According to Tersoff (force field), SiO2 (space group P6_322, No. 182) ((0001) biaxial strain, ε∥ = +2.4%, ε⊥ = 0) (remark: without LO-TO splitting) has a highest phonon wavenumber at q = 0 (without LO–TO splitting) of 1194 cm⁻¹. Experimentally, unstrained SiO2 (rutile (stishovite), P42/mnm) has a highest zone-centre phonon of 967 cm⁻¹ (Raman scattering).
At the DFT (PBEsol) level, RuFe2Pd (space group P4/mmm) (remark: not the ground state; without LO-TO splitting) shows a highest phonon wavenumber at q = 0 (without LO–TO splitting) of 238 cm⁻¹.
At the r2SCAN meta-GGA level, Ga2AlP2Sb (space group Imm2, No. 44) (remark: without LO-TO splitting) shows a highest phonon wavenumber at q = 0 (without LO–TO splitting) of 409 cm⁻¹.
According to PET-OMAD-S (machine-learned potential), Ga2AlPAs2 (space group Cm, No. 8) (remark: without LO-TO splitting) has a highest phonon wavenumber at q = 0 (without LO–TO splitting) of 410 cm⁻¹.
According to GFN1-xTB (tight binding), a 2D slab of ZrTiSe4 (both in-plane lattice constants changed by +0.8%) (remark: without LO-TO splitting) has a highest phonon wavenumber at q = 0 (without LO–TO splitting) of 234 cm⁻¹.
At the PET-OMat-S (machine-learned potential) level, PdNi3Sn2Si2 (space group Pm, No. 6) (remark: without LO-TO splitting) shows a highest phonon wavenumber at q = 0 (without LO–TO splitting) of 351 cm⁻¹.
According to PET-OMat-S (machine-learned potential), ZrTiNi2Si4 (space group Pm, No. 6) (remark: without LO-TO splitting) has a highest phonon wavenumber at q = 0 (without LO–TO splitting) of 410 cm⁻¹.
At the rSCAN level, zinc-blende GaN (space group F-43m) (remark: doubtful; without LO-TO splitting) shows a highest phonon wavenumber at q = 0 (without LO–TO splitting) of 591 cm⁻¹. In experiments on it, the highest zone-centre phonon is 552 cm⁻¹.
According to Tersoff (force field), GeSi3 (space group P2/m) (-2.4% biaxial strain in the (100) plane, other dimensions held) (remark: without LO-TO splitting) has a highest phonon wavenumber at q = 0 (without LO–TO splitting) of 558 cm⁻¹. When Si0.75Ge0.25 (diamond-type random alloy, Fd-3m) is measured, the highest zone-centre phonon is 502 cm⁻¹ (film, 300 K, Raman scattering).
At the PET-OMat-S (machine-learned potential) level, In2GaSb3 (space group Imm2, No. 44) (+2.4% [100] uniaxial strain) (remark: without LO-TO splitting) shows a highest phonon wavenumber at q = 0 (without LO–TO splitting) of 190 cm⁻¹.
At the DFT (PBEsol) level, Cs2Ag2TiSe4 (space group P42/mcm) (remark: without LO-TO splitting) shows a highest phonon wavenumber at q = 0 (without LO–TO splitting) of 332 cm⁻¹.
According to SevenNet-0 (machine-learned potential), Hf4TiCN4 (space group R3m, No. 160) (remark: without LO-TO splitting) has a highest phonon wavenumber at q = 0 (without LO–TO splitting) of 564 cm⁻¹.
At the PET-MAD-S 1.6+D3(BJ) (machine-learned potential) level, KTlAl2F8 (space group Cmmm, No. 65) (remark: without LO-TO splitting) shows a highest phonon wavenumber at q = 0 (without LO–TO splitting) of 657 cm⁻¹.
At the MACE-MPA-0 (machine-learned potential) level, a 2D slab of Ge2P2Te (both in-plane lattice constants changed by -2.4%) (remark: without LO-TO splitting) shows a highest phonon wavenumber at q = 0 (without LO–TO splitting) of 343 cm⁻¹.
According to DFT (PBEsol), ScF3 (space group P-3m1, No. 164) (remark: without LO-TO splitting) has a highest phonon wavenumber at q = 0 (without LO–TO splitting) of 468 cm⁻¹. In experiments on ScF3 (Pm-3m), the highest zone-centre phonon is 520 cm⁻¹ (powder, infrared absorption band).
According to PBE+D3(BJ), BiCl3 (space group C2/m, No. 12) (remark: without LO-TO splitting) has a highest phonon wavenumber at q = 0 (without LO–TO splitting) of 240 cm⁻¹.
According to SevenNet-l3i5 (machine-learned potential), Ga3As2Sb (space group P3m1) (remark: without LO-TO splitting) has a highest phonon wavenumber at q = 0 (without LO–TO splitting) of 228 cm⁻¹.
At the DFT (PBE) level, Cd4STe3 (space group Pm, No. 6) (remark: without LO-TO splitting) shows a highest phonon wavenumber at q = 0 (without LO–TO splitting) of 233 cm⁻¹.
According to PET-OMat-S (machine-learned potential), Mg3HgS4 (space group P3m1, No. 156) (remark: without LO-TO splitting) has a highest phonon wavenumber at q = 0 (without LO–TO splitting) of 370 cm⁻¹.
According to DFT-LDA, Ga2NP (space group P3m1, No. 156) (with the lattice vectors of Al2NP) (remark: without LO-TO splitting) has a highest phonon wavenumber at q = 0 (without LO–TO splitting) of 601 cm⁻¹.
At the PET-OMAD-S (machine-learned potential) level, Ca6AuMg (space group C2/m, No. 12) (remark: without LO-TO splitting) shows a highest phonon wavenumber at q = 0 (without LO–TO splitting) of 227 cm⁻¹.
According to DFT (PBE), defect chalcopyrite ZnGa2Se4 (+3% equibiaxial strain in (001)) (remark: without LO-TO splitting) has a highest phonon wavenumber at q = 0 (without LO–TO splitting) of 236 cm⁻¹. Measurements on unstrained ZnGa2Se4 (I-4) find a highest zone-centre phonon of 259 cm⁻¹ (room-temperature Raman).
At the SevenNet-0+D3(BJ) (machine-learned potential) level, Zn4S2SeTe (space group P3m1, No. 156) (remark: without LO-TO splitting) shows a highest phonon wavenumber at q = 0 (without LO–TO splitting) of 281 cm⁻¹.
At the DFT (PBEsol) level, Al8As7Sb (space group Pm, No. 6) (+2% equibiaxial strain in (001)) (remark: without LO-TO splitting) shows a highest phonon wavenumber at q = 0 (without LO–TO splitting) of 359 cm⁻¹.
According to PET-MAD-S 1.6 (machine-learned potential), BaCaF2Cl2 (space group R-3m, No. 166) (remark: without LO-TO splitting) has a highest phonon wavenumber at q = 0 (without LO–TO splitting) of 283 cm⁻¹.
At the DFT (PBEsol) level, AgCuCl2 (space group R3m, No. 160) (P = 6 GPa) (remark: without LO-TO splitting) shows a highest phonon wavenumber at q = 0 (without LO–TO splitting) of 344 cm⁻¹.
At the DFT (PBE) level, WN2 (space group Fd-3m, No. 227) (+3% [001] uniaxial strain) (remark: without LO-TO splitting) shows a highest phonon wavenumber at q = 0 (without LO–TO splitting) of 1201 cm⁻¹.
According to MACE-MPA-0 (machine-learned potential), 2H-AlP (remark: without LO-TO splitting) has a highest phonon wavenumber at q = 0 (without LO–TO splitting) of 397 cm⁻¹.
According to DFT (PBE), In3AsSb2 (space group Imm2, No. 44) (remark: without LO-TO splitting) has a highest phonon wavenumber at q = 0 (without LO–TO splitting) of 197 cm⁻¹.
At the PW91 level, Mg3P2 (space group P-3m1, No. 164) (remark: without LO-TO splitting) shows a highest phonon wavenumber at q = 0 (without LO–TO splitting) of 334 cm⁻¹.
According to SevenNet-l3i5 (machine-learned potential), MgCuP (space group Pnma, No. 62) (+1% equibiaxial strain in (100)) (remark: without LO-TO splitting) has a highest phonon wavenumber at q = 0 (without LO–TO splitting) of 289 cm⁻¹.
At the GFN1-xTB (tight binding) level, zinc-blende SnSi (remark: without LO-TO splitting) shows a highest phonon wavenumber at q = 0 (without LO–TO splitting) of 359 cm⁻¹.